Computed values

## GaAlP2 (P-4m2)
RPBE+D3 results
V/N: 20.9 Å³ per atom

## Bi1 Mn2 O6 Sb1 (R3), ferromagnetic
PBEsol+U results
V/N: 12.3 Å³ per atom

## NbRu (Cmmm)
PBE results
remark: doubtful: it includes the strain energy of another functional's geometry
E − E(P4/mmm): 115.7 meV per atom

## B3 O6 Y1 (Ibam), +1.2% equibiaxial strain in (100)
r²SCAN+SOC results
electron effective mass m*: 1.03 m_e

## Cd1 Ge2 Mg1 P4 (I-4)
revTPSS results
calculated minimum direct energy gap: 1.502 eV

## Ag2 Lu1 O4 Ru1 (C2/m)
SevenNet-0 (machine-learned potential) results
remark: without LO-TO splitting
highest-frequency Γ mode without LO–TO splitting: 530 cm^-1

## F2 K1 Na1 (R-3m), applied [11-20]–[0001] shear of +4.5%
PBEsol results
remark: without LO-TO splitting
highest-frequency Γ mode without LO–TO splitting: 287 cm^-1

## PbAlSiH (P3m1)
optB88-vdW results
density of states at the Fermi level: 0.114 states/eV per atom

## Ga2 In1 N3 (Cmc21)
LDA results
calculated minimum direct energy gap: 0.984 eV

## H1 Si3 Y5 (P63/mcm)
r²SCAN results
V/N: 21.6 Å³ per atom

## Pb2 Se1 Sn1 Te2 (Imm2)
CHGNet 0.3.0 (machine-learned potential) results
V/N: 32.8 Å³ per atom

## Ti2PbC (P63/mmc), +0.75% biaxial strain in the (0001) plane
PBE results
density of states within about 0.2 eV of the Fermi energy: 0.540 states/eV per atom

## γ-Si3N4 (Fd-3m)
PBEsol results
electron effective mass m*: 0.38 m_e
measured: Si3N4 (amorphous): electron mass 0.5 m_e (film, approximate value)

## As1 Ca2 H3 O6 (P-62m)
r²SCAN results
electron effective mass m*: 0.58 m_e

## Ni1 O1, atomically thin sheet
PBE results
total magnetic moment per atom: 0.45 μB/atom

## VMn (Pm-3m)
SCAN results
density of states within about 0.2 eV of the Fermi energy: 0.243 states/eV per atom
⟨v_F⟩: 6.251 10⁵ m/s

## NiTa2 (Fm-3m)
PET-OMAD-S (machine-learned potential) results
V/N: 17.0 Å³ per atom
measured: NiTa2 (I4/mcm): volume 15.55 Å³/atom (diffraction)

## Co1 Ge2 Ni3 Si2 (Pm)
PBE results
density of states within about 0.2 eV of the Fermi energy: 0.308 states/eV per atom

## In2Al3BN6 (Cm)
GLLB-SC results
electron effective mass m*: 0.27 m_e

## Au1 La1 (Cmcm)
SevenNet-l3i5 (machine-learned potential) results
remark: without LO-TO splitting
highest-frequency Γ mode without LO–TO splitting: 101 cm^-1

## SnPb5Ge6 (P-4m2)
PET-OMAD-S (machine-learned potential) results
elastic constant C44: 19.83 GPa

## Br1 Cl1 Li2 (P3m1), +2% equibiaxial strain in (0001)
B3LYP results
calculated band gap E_g: 6.86 eV

## cuprite (Cu2O), +1.5% equibiaxial strain in (001)
PBE results
remark: without LO-TO splitting
highest-frequency Γ mode without LO–TO splitting: 610 cm^-1
measured: unstrained Cu2O (Pn-3m): highest zone-centre phonon 79 meV (Γ4- (Γ15-) mode)

## C1 O2 Ti2 (I-4m2)
MACE-MPA-0+D3(BJ) (machine-learned potential) results
remark: doubtful: it relaxed to a cell whose proportions differ from the given one's by over 8%
V/N: 11.9 Å³ per atom

## Nb1 O5 V1 (Cm)
r²SCAN results
calculated minimum direct energy gap: 2.225 eV

## ZrTi3O8 (P-4m2)
PBE results
a-axis lattice constant: 3.860 Å
c lattice constant: 9.980 Å
calculated density: 4.051 g/cc
nearest-neighbor distance averaged over all atoms: 1.981 Å
d_min(Zr–first shell): 2.026 Å
maximum distance from Zr to its first-shell neighbors: 2.210 Å

## Al1 Ga1 N2 (P3m1)
PBE results
hole eff. mass (directional harmonic avg.): 0.665 m_e

## InGaN2 (R3m), +1% uniaxial strain along [0001]
PET-OMat-S (machine-learned potential) results
V/N: 14.0 Å³ per atom

## Ge1 O6 Si2 (C2), uniaxially strained by +2.4% along [001]
rigid-ion Morse (force field) results
V/N: 14.0 Å³ per atom

## NaLiNb2O6 (R3), +1.5% biaxial strain in the (11-20) plane, other dimensions held
optB88-vdW results
calculated band gap E_g: 3.15 eV

## Ag6 Au5 In3 (P3m1), -0.75% equibiaxial strain in (0001)
PET-OMat-S (machine-learned potential) results
strain-induced change in total energy: 0.482 meV per atom
average in-plane stress (tensile positive): -0.585 GPa

## Ge1 N2 O1 Si1 (Cc)
r²SCAN results
electron effective mass m*: 0.42 m_e